First-principles data

| Formula | Symmetry | Functional | Volume per atom [Å³/atom] | experimental value |
|---|---|---|---|---|
| MoFeLaBaO6 | P-42c | r2SCAN+U | 12.9 | - |
| WZn2O5 | Cmcm | r²SCAN | 12.2 | - |
| Ru2CuO6 | Pbcn | r2SCAN+U | 10.5 | - |
| Ir2Ca | P63/mmc | r²SCAN | 17.7 | - |
| Nb8Ta7CrS8 | P4mm | r2SCAN+rVV10 | 16.7 | - |
| GeTeS | P21/c | r2SCAN+rVV10 | 29.6 | - |
| Y4Ge | Pbcm | r²SCAN | 30.0 | - |
| HfGa2ZnS6 | P-1 | r2SCAN+rVV10 | 21.0 | - |
| Sc2SbTe5 | P1 | r2SCAN+rVV10 | 31.3 | - |
| Bi4InCuBa4 | P-1 | r²SCAN | 38.5 | - |
| MoP2S2 | P3m1 | r2SCAN+rVV10 | 19.4 | - |
| Y6B | Cmcm | r²SCAN | 28.7 | - |
| VGe2 | P6222 | r²SCAN | 14.4 | - |
| MnTa2Mg | P4/nmm | r²SCAN | 17.4 | - |
| TiCuSbS4 | I-42d | r2SCAN+rVV10 | 19.8 | - |
| CoLaGe2 | Cmcm | r²SCAN | 19.4 | - |
| ZnRu16V6Sc2Ge3Sb4 | R-3m | r²SCAN | 14.4 | - |
| Zr2SiO6 | P-1 | r²SCAN | 10.4 | - |
| PNO4 | P21 | r2SCAN+rVV10 | 13.1 | - |
| GeIr2O7 | C2221 | r²SCAN | 10.7 | - |
| Bi2Te3 | R-3m | PBEsol | 33.6 | volume = 33.87 Å³/atom (diffraction) |
| Hf2Co3Si | P63/mmc | r²SCAN | 13.3 | - |
| ZnMgO2 | Pmc21 | r²SCAN | 11.8 | - |
| Ru2BaSb2 | I4/mmm | r²SCAN | 24.6 | - |